1. Fr$_2$ZrP$_2$O$_8$ [P$\bar{3}$m1, trigonal]: r²SCAN formation energy -2.79 eV/atom
2. Zn$_4$TaZr$_5$ [P4/mmm, tetragonal]: r²SCAN formation energy -0.22 eV/atom
3. AgCa [Pnma, orthorhombic]: r²SCAN formation energy -0.31 eV/atom; vs measured: AgCa (alpha-TlI type, Cmcm): formation enthalpy = -56 kJ/mol, or -0.2902 eV/atom (solution calorimetry)
4. BeYCsF$_6$ [P2$_1$/m, monoclinic]: r²SCAN formation energy -3.89 eV/atom
5. Sr2Pt4SnSi3 [P-4m2]: r²SCAN formation energy -0.91 eV/atom
6. Sn$_2$Au$_2$Ba [P4/nmm, tetragonal]: r²SCAN formation energy -0.64 eV/atom
7. AuPtRhTi [I$\bar{4}$m2, tetragonal]: r²SCAN formation energy -0.65 eV/atom
8. PtC$_8$H$_{12}$S$_4$ [P$\bar{1}$, triclinic]: r2SCAN+rVV10 formation energy -0.12 eV/atom
9. CsSO$_3$F [P2$_1$/c, monoclinic]: r²SCAN formation energy -1.99 eV/atom
10. AuNb$_6$Ta [Amm2, orthorhombic]: r²SCAN formation energy -0.08 eV/atom
11. Ca3RhSn [Fmmm]: r²SCAN formation energy -0.52 eV/atom
12. CuMg$_4$Sr [Pmma, orthorhombic]: r²SCAN formation energy -0.08 eV/atom
13. Pd4Ag3Au4 [Immm]: r²SCAN formation energy -0.08 eV/atom
14. Ti$_3$ZrC$_2$Sb$_2$ [P3m1, trigonal]: r²SCAN formation energy -0.79 eV/atom
15. Sn$_3$Ni$_2$La$_3$ [Cmcm, orthorhombic]: r²SCAN formation energy -0.70 eV/atom
16. PuHo$_2$Cs$_2$Se$_6$ [C2/m, monoclinic]: r2SCAN+rVV10 formation energy -1.92 eV/atom
17. Rh$_4$Cr$_3$V [I4/mmm, tetragonal]: r²SCAN formation energy -0.21 eV/atom
18. Ni3Cu [C2/m]: r²SCAN formation energy 0.04 eV/atom
19. Rb2GaTiBr6 [P21/c]: r2SCAN+U+rVV10 formation energy -1.49 eV/atom
20. Sn$_2$RhMgLa [P4/nmm, tetragonal]: r²SCAN formation energy -0.75 eV/atom
21. Sn$_6$V$_6$Hf [P6/mmm, hexagonal]: r²SCAN formation energy -0.20 eV/atom
22. Rh$_2$Sr$_3$Ge$_7$ [Cmmm, orthorhombic]: r²SCAN formation energy -0.51 eV/atom
23. NiCo$_5$ [P$\bar{6}$2m, hexagonal]: r²SCAN formation energy 0.01 eV/atom
24. C$_8$H$_{10}$N$_6$O$_2$ [P2$_1$/c, monoclinic]: r2SCAN+rVV10 formation energy -0.08 eV/atom
25. UMnTlS$_3$ [Cmcm, orthorhombic]: r²SCAN formation energy -1.26 eV/atom
26. ordered AgTe$_{0.5}$S$_{0.5}$ [P1, triclinic]: r²SCAN formation energy -0.03 eV/atom
27. MnHfCl6 [R-3]: r2SCAN+U+rVV10 formation energy -1.90 eV/atom
28. CuRu$_2$Y$_4$ [R$\bar{3}$m, rhombohedral]: r²SCAN formation energy -0.28 eV/atom
29. VSn$_3$Br$_8$ [R$\bar{3}$m, rhombohedral]: r2SCAN+U+rVV10 formation energy -0.87 eV/atom
30. Y$_2$CaSe$_4$ [Cmcm, orthorhombic]: r2SCAN+rVV10 formation energy -2.22 eV/atom
31. CoV$_6$As [Pm$\bar{3}$, cubic]: r²SCAN formation energy -0.28 eV/atom
32. Pt$_3$Pd [Cmmm, orthorhombic]: r²SCAN formation energy -0.03 eV/atom